We ran HSE06 hybrid DFT on Sr2Cu3O4Br2 in I4/mmm and found that its calculated band gap Eg is 2.39 eV.
We ran r2SCAN meta-GGA on CaCu2Zn10 in Fmmm and found that its calculated band gap Eg is 0.00 eV.
When Cs2NbF7 in C2/c is calculated with HSE06 hybrid DFT, the calculated band gap Eg is 6.72 eV.
When TlNpH2Br8 in P-1 is calculated with HSE06 hybrid DFT, the calculated band gap Eg is 1.70 eV.
We ran HSE06 hybrid DFT on vanadium(IV) sulfide (VS2) in R-3m and found that its calculated band gap Eg is 0.00 eV.
Experiment gives Mn3Ir (L12 (AuCu3 type), Pm-3m) a band gap of 0 eV (metallic, no gap). When Mn3Ir in P21/m is calculated with r2SCAN meta-GGA, the calculated band gap Eg is 0.00 eV.
When Ba2LaTeO6 in I4/m is calculated with r2SCAN meta-GGA, the calculated band gap Eg is 0.00 eV.
When C10H4O2S2 in P21/c is calculated with HSE06 hybrid DFT, the calculated band gap Eg is 2.46 eV.
We ran r2SCAN meta-GGA on FeCoPt in Imm2 and found that its calculated band gap Eg is 0.00 eV.
When ordered In0.5GaAl0.5S3 in C2/c is calculated with HSE06 hybrid DFT, the calculated band gap Eg is 2.28 eV.
We ran HSE06 hybrid DFT on GaTeCl in Pnnm and found that its calculated band gap Eg is 3.03 eV.
We ran HSE06 hybrid DFT on RbKCdO2 in I4mm and found that its calculated band gap Eg is 3.04 eV.
When Sc4RhZn3 in P4/mmm is calculated with r2SCAN meta-GGA, the calculated band gap Eg is 0.00 eV.
When Pt5InP in P4/mmm is calculated with HSE06 hybrid DFT, the calculated band gap Eg is 0.00 eV.
When Bi7Ta3O18 in P1 is calculated with HSE06 hybrid DFT, the calculated band gap Eg is 3.66 eV.
When Ga2V3O8 in C2/c is calculated with HSE06 hybrid DFT, the calculated band gap Eg is 1.84 eV.
When Ba2Ga3Sn in Fmmm is calculated with r2SCAN meta-GGA, the calculated band gap Eg is 0.00 eV.
When C24H46Cl2P2Pd in P-1 is calculated with HSE06 hybrid DFT, the calculated band gap Eg is 3.85 eV.
When Y3PdTe2 in C2/m is calculated with HSE06 hybrid DFT, the calculated band gap Eg is 0.00 eV.
We ran r2SCAN meta-GGA on La4MgPt in F-43m and found that its calculated band gap Eg is 0.00 eV.
We ran HSE06 hybrid DFT on CdPuO2(TeO3)2 in C2/m and found that its calculated band gap Eg is 2.71 eV.
When SrAl3AmO7 in Cmm2 is calculated with HSE06 hybrid DFT, the calculated band gap Eg is 3.54 eV.
When Fr4H3F in Pm-3m is calculated with HSE06 hybrid DFT, the calculated band gap Eg is 2.67 eV.
Measurements on KNb3O8 (Cmcm) find a band gap of 3.7 eV (powder). When potassium triniobate (KNb3O8) in Cmcm is calculated with r2SCAN meta-GGA, the calculated band gap Eg is 3.11 eV.